Simulation summary

cubic SrAu4In (F-43m, cubic); PET-OMat-S (machine-learned potential); formation energy: -0.45 eV per atom
hexagonal Ti4ZnSiC2 (P-6m2, hexagonal); r2SCAN; mean atomic volume: 13.3 Å3/atom
trigonal PtTiNb2S8 (P3m1, trigonal), biaxially strained by +2.4% in the (0001) plane; GFN1-xTB (tight binding) (remark: doubtful: it relaxed to a cell whose proportions differ from the given one's by over 8%); DOS near EF (about ±0.4 eV): 1.100 states/eV per atom; strain energy: 5.887 meV per atom; direction-averaged in-plane stress σip (positive for tension): 2.204 GPa
tetragonal Rb2CdF2I2 (I4/mmm, tetragonal), biaxially strained by -1.5% in the (001) plane; PBEsol; εs: 7.4
La4N2S2Se (C2/m); PET-OMat-S (machine-learned potential); bulk elastic modulus: 59 GPa
tetragonal K6S2Se (I4/mmm, tetragonal); LDA (VWN); theoretical bandgap energy: 2.06 eV
orthorhombic Zn5S3Te2 (Imm2, orthorhombic); BEEF-vdW; mean atomic volume: 24.0 Å3/atom
tetragonal H4NI (P4/nmm, tetragonal); LDA; formation energy: -0.85 eV per atom; vs measured: H4NI (Fm-3m): formation enthalpy = -0.363 eV/atom
LiSnAs (R-3m); PBEsol; formation energy: -0.38 eV per atom
rhombohedral Sr2SSe (R3m, rhombohedral); HSE06 (remark: doubtful: it includes the strain energy of another functional's geometry); formation energy: -2.19 eV per atom
trigonal YAu2AgGa2 (P-3m1, trigonal); AM05; DOS near EF (about ±0.2 eV): 0.439 states/eV per atom
Ba2CuZn (R3m), at 1.5 GPa; HSE06; mean atomic volume: 35.9 Å3/atom
tetragonal HfNb3Zn4 (I4/mmm, tetragonal); HSE06; theoretical bandgap energy: 0.00 eV
trigonal GeSi5 (P3m1, trigonal), 1.5 GPa; M11; theoretical bandgap energy: 5.05 eV
rhombohedral Bi6WO12 (R-3, rhombohedral); PBEsol (remark: without LO-TO splitting); top zone-centre optical mode: 783 1/cm
rhombohedral cesium hexabromotungstate(V) (R-3m, rhombohedral), biaxially strained by +3% in the (0001) plane; HSE06 (remark: without LO-TO splitting); top zone-centre optical mode: 231 1/cm
rhombohedral Ag2InSnSb2 (R3m, rhombohedral), uniaxial [0001] strain of -0.75%; PBEsol (remark: without LO-TO splitting); top zone-centre optical mode: 137 1/cm
hexagonal CoPd5 (P-62m, hexagonal); PBEsol; mean atomic volume: 14.1 Å3/atom
trigonal GaAl2PAs2 (P3m1, trigonal), biaxially strained by -1.2% in the (0001) plane; HLE16; theoretical Eg (direct): 1.887 eV
double perovskite tricalcium tungstate, biaxially strained by -1.2% in the (100) plane; PBEsol; mean atomic volume: 12.5 Å3/atom; vs measured: unstrained Ca3WO6 (P21/c): volume = 12.91 Å³/atom (diffraction)
In4NP3 (Pmm2); PET-OMat-S (machine-learned potential); lowest Γ-point phonon frequency excluding acoustic modes (imaginary reported as negative): 56.84 1/cm
monoclinic copper(III) fluoride (C2/m, monoclinic); HSE06+D3(BJ); mean atomic volume: 12.3 Å3/atom
hexagonal TaCuSe2 (P6_3mc, hexagonal); r2SCAN; formation energy: -0.60 eV per atom
monoclinic AuPdIn (C2/m, monoclinic); LDA (remark: doubtful: it includes the strain energy of another functional's geometry); formation energy: -0.34 eV per atom